NaZn13 (Fm-3c): calculated and measured properties

Volume: lab: 16.55 Å³/atom (diffraction) | calculated: SevenNet-l3i5 (machine-learned potential) 16.57 Å³/atom; DFT (PBEsol) 15.58 Å³/atom; r2SCAN meta-GGA 15.68 Å³/atom
Lattice constant a: lab: 12.28 Å (cF112); 12.284 Å (X-ray powder diffraction); 12.295 Å (cubic); 12.284 Å (face-centred cubic) | calculated: DFT (PBEsol) 12 Å